First-principles data

| Formula | Symmetry | System | measured | Theory | Result |
|---|---|---|---|---|---|
| Sr<sub>3</sub>Ge<sub>2</sub>O<sub>7</sub> | I4/mmm | neutral O-site vacancy | - | DFT (r2SCAN) | M<sub>tot</sub>(with vacancy) − M<sub>tot</sub>(pristine) 0.00 μ_B |
| calcium thorium phosphate (CaTh(PO<sub>4</sub>)<sub>2</sub>) | Pmmn | - | - | DFT (r2SCAN) | volume per atom 13.1 Å³ per atom |
| NiAs-type MgSe | P63/mmc | Li on Mg's site | - | r2SCAN+rVV10, against HSE06's band edges | E<sub>A</sub> − E<sub>V</sub> of the dopant 0.11 eV; ionization energy of the deepest defect level, measured from the nearer band edge 0.11 eV |
| tetragonal zinc diphosphide | - | - | band gap = 2.14 eV (300 K, indirect absorption edge) | r2SCAN+rVV10 | computed bandgap 1.58 eV |
| thallium magnesium fluoride (TlMgF<sub>3</sub>) | Pm-3m | - | - | r2SCAN+rVV10 | formation enthalpy -3.12 eV/atom |
| Cr2ZrN4 | Pbcn | - | - | DFT (r2SCAN) | computed bandgap 0.44 eV |
| Na<sub>2</sub>SbAsO<sub>6</sub> | R3 | - | - | r2SCAN+rVV10 | formation enthalpy -1.75 eV/atom |
| CuMg24Zn4V3O32 | Immm | - | - | r2SCAN+U | elastic shear modulus 114 GPa; Young's modulus (Y) 279 GPa |
| Ni<sub>12</sub>Zn<sub>9</sub>Sn<sub>2</sub>Ge | P-3m1 | - | - | DFT (r2SCAN) | bulk modulus K 165 GPa |
| MgB<sub>10</sub>N<sub>10</sub> | P3m1 | - | - | DFT (r2SCAN) | net spin moment 0.00 Bohr magnetons per atom |
| RbTlLaYSe4 | P2/m | - | - | r2SCAN+rVV10 | bulk modulus K 41 GPa |
| LiLaO(O2) | P21/c | - | - | DFT (r2SCAN) | formation enthalpy -2.38 eV/atom |